Q: What does DFT-PBEsol give for tetragonal Se4 Si1 Zr1 (P-4m2, tetragonal) (at 1 GPa)?
A: The mean density of states in a window of roughly ±0.2 eV centred on EF is 0.182 states/eV per atom.

Task: estimate the DFT (r2SCAN) result for Ir4InAlB4 (C2/m).
Answer: mean density of states in a window of roughly ±0.2 eV centred on EF 0.150 states/eV per atom

Task: estimate the PBE0@PBE result for rhombohedral N8 Si3 Zr3 (R3, rhombohedral) (+1% uniaxial strain along [0001]).
Answer: computed minimum direct band gap 4.466 eV

Task: estimate the DFT (LDA) result for WMoS2Se2 (P-6m2).
Answer: K0 59 GPa

Task: estimate the vdW-DF-cx result for litharge (PbO) (+1.5% biaxial strain in the (001) plane) (remark: doubtful).
Answer: mh* (harmonic average over directions) 2.643 m₀

Q: What does DFT-PBEsol give for rhombohedral Al2 Ga1 In4 P7 (R3m, rhombohedral) (-3% uniaxial strain along [0001])?
A: The electron effective mass is 0.15 m₀.

Q: What does rSCAN give for GaAl3Sb2As2 (R3m)?
A: The V/N is 26.1 A^3/atom.

Task: estimate the DFT-PBE result for monoclinic In1 La2 O6 Sc1 (P2_1/c, monoclinic) (+2.25% shear strain between [010] and [001]).
Answer: electron effective mass 0.59 m₀

Q: What does DFT-PBEsol give for W2MoSi6 (C2/m) (-0.75% biaxial strain in the (001) plane)?
A: The V/N is 13.2 A^3/atom.

Q: What does DFT (r2SCAN) give for AlGaO3 (R3c) (+2.4% biaxial strain in the (0001) plane)?
A: The static dielectric constant is 13.5.

Measurements on unstrained Nb1 O2 (I41/a) find a volume of 11.69 Å³/atom (diffraction).
Q: What does PET-OMat-S (machine-learned potential) give for tetragonal Nb1 O2 (I4_1/amd, tetragonal) (+3% biaxial strain in the (001) plane)?
A: The V/N is 13.0 A^3/atom.

Task: estimate the DFT-PBE result for monoclinic Ge2 N4 Si1 (Pm, monoclinic) (-2% uniaxial strain along [010]).
Answer: computed E_gap 3.24 eV

Q: What does DFT-PBE give for trigonal Fe8 Hf3 Nb1 (P3m1, trigonal)?
A: The magnetic moment is 0.97 μB/atom.

Task: estimate the MACE-MPA-0 (machine-learned potential) result for trigonal ordered MoTaS3.5Se0.5 (P3m1, trigonal) (remark: doubtful: it includes the strain energy of another functional's geometry).
Answer: ΔEf -0.89 eV per atom

Q: What does DFT-PBEsol give for Ca3SiS (P3m1)?
A: The electron effective mass is 0.43 m₀.

In the lab, ZnSiO3 (R-3) shows a density of 5.253 g/cm³ (ilmenite, X-ray density, powder X-ray diffraction) and a = 4.746, c = 13.757 Å (ilmenite).
Q: What does DFT-PBEsol give for ilmenite-type ZnSiO3 (R-3, rhombohedral)?
A: The volumetric mass density is 5.214 g/cm³, the average nearest-neighbour interatomic distance is 1.817 angstrom, the lattice constant a is 4.761 angstrom, the lattice parameter c is 13.77 angstrom and the closest interatomic contact involving zinc is 1.973 angstrom.

Q: What does DFT (r2SCAN) give for HgSO4 (F-43m)?
A: The computed minimum direct band gap is 2.180 eV.

Q: What does DFT (r2SCAN) give for TiSiO4 (R3m)?
A: The mh* (harmonic average over directions) is 1.523 m₀ and the ΔE vs. F-43m order is 10.98 meV atom⁻¹.

Task: estimate the PET-MAD-S 1.6 (machine-learned potential) result for SiGe (P-3m1).
Answer: K0 77 GPa

Task: estimate the PET-MAD-S 1.6 (machine-learned potential) result for rhombohedral C1 Nb2 Si1 (R-3m, rhombohedral).
Answer: Voigt–Reuss–Hill shear modulus 83.04 GPa, isotropic Young's modulus in the Voigt–Reuss–Hill (VRH) scheme 218.4 GPa, elastic constant C11 287.0 GPa, elastic constant C12 125.4 GPa, elastic constant C13 163.3 GPa and elastic constant C33 303.1 GPa

Q: What does PET-MAD-S 1.6 (machine-learned potential) give for hexagonal Ba1 Bi1 Li1 (P-6m2, hexagonal)?
A: The V/N is 33.8 A^3/atom.

Task: estimate the DFT (r2SCAN) result for HfTiO4 (Pmmm) (+1.5% uniaxial strain along [010], other dimensions held) (remark: doubtful).
Answer: electron effective mass 1.06 m₀

Task: estimate the HSEsol result for tetragonal Ge1 O1 (P4/nmm, tetragonal) (at 0.5 GPa).
Answer: computed minimum direct band gap 2.622 eV

Q: What does DFT (LDA) give for monoclinic As1 Cu6 S8 Sb1 (Pm, monoclinic) (-1.2% biaxial strain in the (100) plane)?
A: The computed E_gap is 0.00 eV.